formula	space group	case	lab value	method	result
orthorhombic Cu$_2$AgAu	Pmmm	-	-	DFT (PBEsol)	density of states within about 0.4 eV of the Fermi level 0.275 states/eV per atom
awaruite (FeNi$_3$)	-	-	ordered moment 2.99 μB (Cu3Au type, for Fe, ordered state)	WC	density of states within about 0.4 eV of the Fermi level 0.821 states/eV per atom; spin polarisation near the Fermi level -60.04 %; largest spin moment on one atom 2.908 μB
Sc2TiPt9	P4/mmm	neutral Sc vacancy, 24-atom cell	-	DFT (PBEsol)	density of states within about 0.4 eV of the Fermi level 0.672 states/eV per atom
orthorhombic FeB	Cmcm	-	FeB (Pnma): ordered moment 1.1 μB (for Fe, 4 K, magnetisation)	DFT (PBEsol)	density of states within about 0.4 eV of the Fermi level 0.787 states/eV per atom; spin polarisation near the Fermi level -51.53 %; largest spin moment on one atom 1.167 μB
hexagonal Cr$_2$W$_3$N$_5$	P$\bar{6}$m2	V$_\text{W}$ (q = 0) defect (site 1 of 2), 40-atom cell	-	optB86b-vdW	density of states within about 0.4 eV of the Fermi level 0.632 states/eV per atom
orthorhombic Hg$_2$Ba	Imma	Zn$_\text{Hg}$ defect, 1 in 16	-	r2SCAN meta-GGA	density of states within about 0.4 eV of the Fermi level 0.714 states/eV per atom
cubic Ni$_4$HfMg	F$\bar{4}$3m	V$_\text{Hf}$ (q = 0) defect, 24-atom cell	-	HSEsol	density of states within about 0.4 eV of the Fermi level 0.526 states/eV per atom
hexagonal Co$_9$Ir	P$\bar{6}$m2	-	-	optB88-vdW	density of states within about 0.4 eV of the Fermi level 1.119 states/eV per atom; spin polarisation near the Fermi level -27.38 %; largest spin moment on one atom 1.563 μB
monoclinic SnCu$_2$Te$_3$	Cm	Cd$_\text{Cu}$ defect, 1 in 10	-	DFT-LDA	density of states within about 0.4 eV of the Fermi level 0.328 states/eV per atom
SrMg3Cu8	P3m1	Zn substituting for Cu (next to 6 Cu, 3 Mg and 3 Sr), 1 in 24	-	HSE06 hybrid DFT	density of states within about 0.4 eV of the Fermi level 0.321 states/eV per atom
orthorhombic Ni$_3$RhY$_4$	Pmm2	Fe$_\text{Ni}$ defect (site 1 of 3), 1 in 12	-	DFT (PBEsol)	density of states within about 0.4 eV of the Fermi level 0.757 states/eV per atom; spin polarisation near the Fermi level -7.15 %; net spin moment of the cell 1.124 μB; largest spin moment on one atom 1.370 μB
trigonal WNb$_5$C$_2$N$_4$	P3m1	P$_\text{N}$ defect (site 4 of 4), 1 in 16	-	optB88-vdW	density of states within about 0.4 eV of the Fermi level 0.310 states/eV per atom